With hybrid DFT (HSE06), we obtain for Ga$_3$Al$_2$P$_3$As$_2$ (R3m) a computed direct gap E$_g$,dir of 2.118 eV and a reciprocal of the direction-averaged inverse hole effective mass of 0.249 mₑ.
Calculations on ordered Mg$_{0.2}$Hg$_{0.8}$S (R3m) with rev-vdW-DF2 yield a computed band gap of 0.0 eV.
Calculations on Cd$_4$Cu$_4$As$_3$P (I4mm) with PET-OMAD-S (machine-learned potential) yield a volume of 17 Å^3/atom.
Calculations on BrILi4O (I4mm) with hybrid DFT (HSE06) yield a computed band gap of 5.4 eV.
With DFT (r2SCAN), we obtain for Ta3Ru (Fm-3m) a volume of 17 Å^3/atom.
Calculations on CsCl-type RuSi (Pm-3m) (-2.4% uniaxial strain along [111]) with hybrid DFT (HSE06) yield a mean density of states in a window of roughly ±0.2 eV centred on E$_F$ of 0.123 states/eV per atom, a strain energy of 5.702 meV/atom and an axial stress under uniaxial loading (tensile positive) of -6.100 GPa.
With HSE12s+SOC, we obtain for Li2Ag2TiS4 (C222) a computed direct gap E$_g$,dir of 3.179 eV and a reciprocal of the direction-averaged inverse hole effective mass of 0.760 mₑ.
Calculations on Ag2CuAl (Pmmm) with DFT (r2SCAN) yield a volume of 15 Å^3/atom.
With SG4, we obtain for TiVMoCo (F$\bar{4}$3m) a bulk modulus of 214 GPa.
Calculations on Sc$_4$Zr$_2$Bi$_2$ON (I4/mmm) with PET-OMat-S (machine-learned potential) yield a C$_{44}$ of 20.04 GPa and a Voigt-Reuss-Hill Poisson ratio ν$_{VRH}$ of 0.362.
With DFT (r2SCAN), we obtain for Zr$_2$Pt$_2$GaSb (I$\bar{4}$2d) (+0.8% uniaxial deformation along [110]) an average strain perpendicular to the loading direction of -0.237 %.
Calculations on K$_4$IBrCl$_2$F$_4$ (Amm2) (under biaxial strain of -1.5% in the (001) plane) with DFT (r2SCAN) (remark: doubtful: two programs disagree under PBEsol) yield a c-axis lattice parameter of 20.13 Å, a longest Cl bond length in the first coordination shell of 2.675 Å and a lattice strain perpendicular to the (001) planes of 2.194 %.
With DFT (LDA), we obtain for L12 Fe$_3$Ge a frequency of the lowest Γ-point optical mode (negative values denote imaginary frequencies) of 171.0 cm^-1.
With hybrid DFT (HSE06), we obtain for the lead hafnium niobium oxide Pb2HfNbO6 (R3m) a frequency of the lowest Γ-point optical mode (negative values denote imaginary frequencies) of -46.10 cm^-1.
With rVV10, we obtain for Hf$_2$ZrMoSe$_8$ (C2/m) (remark: not the ground state) a spin polarisation in the vicinity of the Fermi level of 51.18 %.
Calculations on LaPt$_3$Ga$_4$ (P4/mmm) with DFT (LDA) yield a mean density of states in a window of roughly ±0.2 eV centred on E$_F$ of 0.461 states/eV per atom.
Calculations on Cs$_2$Bi$_2$O$_5$ (P1) (-0.75% uniaxial deformation along [100]) with GW (G0W0@PBEsol) yield a computed direct gap E$_g$,dir of 2.756 eV.
With DFT (r2SCAN), we obtain for BeCd2SSe2 (P3m1) a frequency of the lowest Γ-point optical mode (negative values denote imaginary frequencies) of -238.2 cm^-1.
With LDA+SOC, we obtain for NH$_4$At (Imm2) (remark: doubtful: it includes the strain energy of another functional's geometry) a ΔE$_f$ of -0.5 eV per atom.
With DFT (r2SCAN), we obtain for LaAu2AgZn2 (P-3m1) a computed band gap of 0.0 eV.
With r2SCAN+SOC, we obtain for BaCaCu (P4/nmm) a mean density of states in a window of roughly ±0.2 eV centred on E$_F$ of 0.946 states/eV per atom.
With PET-OMat-S (machine-learned potential), we obtain for NbNi$_2$Si$_2$ (I4/mmm) (at the lattice parameters of ZrNi$_2$Si$_2$) (remark: without LO-TO splitting) a highest phonon wavenumber at q = 0 (without LO–TO splitting) of 498 cm^-1.
With rSCAN, we obtain for NbTaW2Mo4 (P4/mmm) a mean density of states in a window of roughly ±0.2 eV centred on E$_F$ of 0.441 states/eV per atom.
Calculations on chalcopyrite ZnSnAs$_2$ (I$\bar{4}$2d) (under biaxial strain of -1% in the (001) plane) with PET-MAD-S 1.6 (machine-learned potential) yield a volume of 25 Å^3/atom. As measured, unstrained ZnSnAs2 (I-42d) has a volume of 25.04 Å³/atom (diffraction).